Q: What does PET-OMAD-S (machine-learned potential) give for monoclinic Al3Ga3Sb5P [Cm]?
A: The shear modulus (Hill average) is 28.52 GPa, the Young's modulus (Hill average) is 72.52 GPa, the highest zone-centre vibration of the computed cell is 385.3 cm⁻¹, the energy of mixing from GaAlP2 and GaAlSb2 in the Cm structure is 33.05 meV/atom, the Poisson's ratio (Hill average) is 0.272 and the Vickers hardness (empirical estimate) is 4.306 GPa.

Q: What does r²SCAN give for LiZnSb [F-43m]?
A: The shear modulus (Hill average) is 31.36 GPa, the Young's modulus (Hill average) is 77.01 GPa, the elastic constant C11 is 80.17 GPa, the elastic constant C12 is 30.69 GPa, the elastic constant C44 is 36.74 GPa and the Poisson's ratio (Hill average) is 0.228.

Task: estimate the SevenNet-0 (machine-learned potential) result for orthorhombic Ru2TiGeO8 [Immm].
Answer: shear modulus (Hill average) 68.40 GPa, Young's modulus (Hill average) 185.8 GPa, highest zone-centre vibration of the computed cell 744.1 cm⁻¹, energy of mixing from TiRu3O8 and TiGe3O8 in the Immm structure 46.49 meV/atom, Poisson's ratio (Hill average) 0.358 and longitudinal speed of sound in a polycrystal 7.267 km/s

Task: estimate the MACE-MPA-0 (machine-learned potential) result for monoclinic AlIn4P4Sb [Cm].
Answer: shear modulus (Hill average) 27.90 GPa and Young's modulus (Hill average) 73.31 GPa

Measurements on Ti0.8Hf0.2N (alloy, Fm-3m) find a Young's modulus of 447 GPa (film, Berkovich nanoindentation).
Q: What does PET-MAD-S 1.6 (machine-learned potential) give for orthorhombic Ti4HfN5 [Immm]?
A: The shear modulus (Hill average) is 147.3 GPa and the Young's modulus (Hill average) is 367.4 GPa.

Task: estimate the GGA-PBEsol result for Nb2OC [Imm2].
Answer: shear modulus (Hill average) 203.5 GPa and Young's modulus (Hill average) 495.3 GPa

Task: estimate the MACE-MPA-0+D3(BJ) (machine-learned potential) result for rhombohedral LiNaN2O6 [R-3].
Answer: shear modulus (Hill average) 20.52 GPa, Young's modulus (Hill average) 52.43 GPa, highest zone-centre vibration of the computed cell 1353 cm⁻¹, energy of mixing from NaNO3 and LiNO3 in the R-3c structure 2.771 meV/atom, Poisson's ratio (Hill average) 0.278 and longitudinal speed of sound in a polycrystal 5.403 km/s

Q: What does PET-OMAD-S (machine-learned potential) give for rhombohedral InAuSe2 [R3m]?
A: The shear modulus (Hill average) is 12.65 GPa, the Young's modulus (Hill average) is 35.01 GPa, the elastic constant C11 is 99.17 GPa, the elastic constant C12 is 68.91 GPa, the elastic constant C13 is 21.76 GPa and the elastic constant C33 is 62.22 GPa.

Task: estimate the SevenNet-l3i5 (machine-learned potential) result for monoclinic Ti5Hf3Si8 [Pm].
Answer: shear modulus (Hill average) 78.21 GPa, Young's modulus (Hill average) 199.5 GPa and Poisson's ratio (Hill average) 0.276

Q: What does GGA-PBE give for orthorhombic ZnHgCdTe3 [Imm2]?
A: The shear modulus (Hill average) is 15.16 GPa and the Young's modulus (Hill average) is 40.06 GPa.

Q: What does PET-OMAD-S (machine-learned potential) give for orthorhombic InAlSc4N6 [Cmmm]?
A: The shear modulus (Hill average) is 140.3 GPa, the Young's modulus (Hill average) is 338.9 GPa, the highest zone-centre vibration of the computed cell is 607.0 cm⁻¹ and the energy of mixing from Sc2InN3 and Sc2AlN3 in the I4/mmm structure is 20.02 meV/atom.

Q: What does MACE-MPA-0 (machine-learned potential) give for monoclinic PbGeSi [Cm]?
A: The shear modulus (Hill average) is 16.06 GPa, the Young's modulus (Hill average) is 43.19 GPa, the highest zone-centre vibration of the computed cell is 346.7 cm⁻¹, the Poisson's ratio (Hill average) is 0.345, the longitudinal speed of sound in a polycrystal is 3.314 km/s and the transverse speed of sound in a polycrystal is 1.614 km/s.